BEEF-vdW predicts that Ti2PdGe2 in P4/mbm has a cell volume per atom of 16.1 A^3/atom.
PBEsol predicts that CaNbBi2O8 in Cmmm has a cell volume per atom of 13.8 A^3/atom.
PET-OMAD-S (machine-learned potential) predicts that MgZr2Pt in P4mm has a cell volume per atom of 19.5 A^3/atom.
PBEsol gives SrCaCo4Ga4 in F222 a cell volume per atom of 17.2 A^3/atom.
r2SCAN predicts that Hf2Se in P63/mmc has a cell volume per atom of 20.9 A^3/atom.
PET-MAD-S 1.6 (machine-learned potential) gives Pb8Se3Te2S3 in P2/m a cell volume per atom of 30.0 A^3/atom.
r2SCAN gives Sr5N2Se2 in C2/m a cell volume per atom of 26.5 A^3/atom.
PBEsol predicts that Mg4ZrZn5 in P4/mmm has a cell volume per atom of 17.2 A^3/atom.
PBEsol gives NbAu2Ag in R3m a cell volume per atom of 17.0 A^3/atom.
PBEsol predicts that La2Ru2Ir2AsP3 in C2 has a cell volume per atom of 17.8 A^3/atom.
PET-OMat-S+D3(BJ) (machine-learned potential) gives Bi2In2Ga2Se9 in C2/m a cell volume per atom of 24.9 A^3/atom.
r2SCAN gives Ba5SrS5O in Cm a cell volume per atom of 30.3 A^3/atom.
r2SCAN gives Ti6C3S2 in C2/m a cell volume per atom of 13.2 A^3/atom.
r2SCAN predicts that Ba3CaAu2O4Cl2 in Pm has a cell volume per atom of 24.1 A^3/atom.
MACE-MPA-0 (machine-learned potential) predicts that CeAgAs2 in P4/nmm has a cell volume per atom of 21.6 A^3/atom. When it is measured, the volume is 21.88 Å³/atom (diffraction).
rev-vdW-DF2 gives Ta4Te5S3 in Pm a cell volume per atom of 24.0 A^3/atom.
PET-OMat-S (machine-learned potential) gives VAsTe in Immm a cell volume per atom of 19.0 A^3/atom.
r2SCAN gives Pt2Cu in I4/mmm a cell volume per atom of 14.1 A^3/atom.
r2SCAN predicts that CaRhP in P213 has a cell volume per atom of 19.5 A^3/atom.
r2SCAN predicts that Hf3Zr3CoAl2 in P-62m has a cell volume per atom of 19.7 A^3/atom.
r2SCAN+D3(BJ) predicts that Zr2SeTe3 in Pm has a cell volume per atom of 29.7 A^3/atom.
MS-PBEl predicts that V4GaSi in P4/mmm has a cell volume per atom of 13.4 A^3/atom.
r2SCAN gives La2Au2CuPt3 in Cm a cell volume per atom of 20.5 A^3/atom.
HSE06 predicts that Pb2SnS3 in Imm2 has a cell volume per atom of 26.2 A^3/atom.
PET-OMAD-S (machine-learned potential) predicts that wolframite-type MgWO4 in P2/c has a cell volume per atom of 11.0 A^3/atom. Measurements on it find a volume of 10.98 Å³/atom (diffraction).
PET-MAD-S 1.6 (machine-learned potential) gives Zr3N2 in R-3c a cell volume per atom of 14.5 A^3/atom.
PBEsol predicts that Mn3Fe3Co in R3m (remark: not the ground state) has a cell volume per atom of 10.1 A^3/atom.
SevenNet-l3i5 (machine-learned potential) predicts that SrCa5Ni3Si9 in Amm2 has a cell volume per atom of 19.8 A^3/atom.
PET-OMat-S (machine-learned potential) predicts that BeCdSi2P4 in Ama2 has a cell volume per atom of 19.5 A^3/atom.
r2SCAN gives MgBeZn2Te4 in P3m1 a cell volume per atom of 28.3 A^3/atom.
r2SCAN gives Mg4WTe3O16 in C2 a cell volume per atom of 10.9 A^3/atom.
r2SCAN+D4 predicts that Ca3InGa in Cmcm has a cell volume per atom of 29.4 A^3/atom.